DFT results

Within optB88-vdW, manganese disulfide in P6₃mc, #186 (biaxial ε_∥ = -1.2%, (0001) plane) is found to have a net magnetic moment of 0.92 μB/atom.

Within PBEsol, CdMnO3 in I4/mcm (on the lattice of CdTiO3) is found to have a net magnetic moment of 0.60 μB/atom.

Within AM05, Hf2VTe6 in C2/m (remark: doubtful: the run may have ended in a false, metastable or unconverged electronic or spin state) is found to have a net magnetic moment of 0.00 μB/atom.

Within PBEsol, Zn₃Mn₂Zr in P4/mmm, #123 (biaxial ε_∥ = -3%, (001) plane) is found to have a net magnetic moment of 0.00 μB/atom.

Co₃FeGe in Cmcm, #63 (6 GPa) was studied in HSE06, where its net magnetic moment equals 1.59 μB/atom.

Mn2Fe3Pt2Ni3 in P4/mmm was studied in HISS (remark: not the ground state), where its net magnetic moment equals 2.03 μB/atom.

CuPdCo₄ in P-6, #174 (uniaxial strain ∥ [11-20]: -0.8%) was studied in r2SCAN, where its net magnetic moment equals 1.28 μB/atom.

Co₁₁Si₅ in Pm-3m, #221 was studied in PBEsol, where its net magnetic moment equals 0.70 μB/atom.

Within PBEsol, SnAuCo₂ in P4/mmm, #123 is found to have a net magnetic moment of 0.30 μB/atom.

Within SOGGA, L10 PtCo in P4/mmm, #123 (under +1.12% shear between [100] and [001]) is found to have a net magnetic moment of 1.08 μB/atom. Experimentally, unstrained PtCo (P4/mmm) has a net moment of 1.2 μB/atom.

Within r2SCAN, manganese disilicide in Fm-3m, #225 is found to have a net magnetic moment of 0.72 μB/atom.

Fe₇Nb₆ in R-3m, #166 was studied in HISS, where its net magnetic moment equals 1.26 μB/atom.

Within LDA, W₃VSe₆Te₂ in P-6m2, #187 is found to have a net magnetic moment of 0.07 μB/atom.

PtSn₂VS₈ in P-3m1, #164 (↑↓↑↓ spin stacking of (10-10) planes) was studied in HSE06, where its net magnetic moment equals 0.00 μB/atom.

MnPtAu2 in P4/mmm was studied in HSE03 (remark: not the ground state), where its net magnetic moment equals 1.23 μB/atom.

Mn₆Ge₂P in P-62m, #189 (ferromagnetic configuration) was studied in AM05, where its net magnetic moment equals 1.03 μB/atom.

SmCoGe in P4/nmm (on the lattice of SmCoSi) was studied in r2SCAN, where its net magnetic moment equals 2.05 μB/atom.

CoAs₂O₆ in P-31m, #162 was studied in WC, where its net magnetic moment equals 0.33 μB/atom.

Within PBEsol, RuNaO₃ in R-3c, #167 (remark: not the ground state) is found to have a net magnetic moment of 0.13 μB/atom.

Ga₂Co₄Y₂La in C2/m, #12 (uniaxial strain ∥ [001]: +0.75%) was studied in GAM, where its net magnetic moment equals 0.47 μB/atom.

MoCrMgO₆ in Cm, #8 was studied in HSE06, where its net magnetic moment equals 0.22 μB/atom.

Ni₅Pd₂Pt₂ in C2/m, #12 was studied in r2SCAN, where its net magnetic moment equals 0.61 μB/atom.

strontium iron niobate in C2/m, #12 (uniaxial strain ∥ [010]: -1.2%) was studied in r2SCAN (remark: not the ground state), where its net magnetic moment equals 0.50 μB/atom.

Within r2SCAN, Co₅W in P-62m, #189 is found to have a net magnetic moment of 0.93 μB/atom.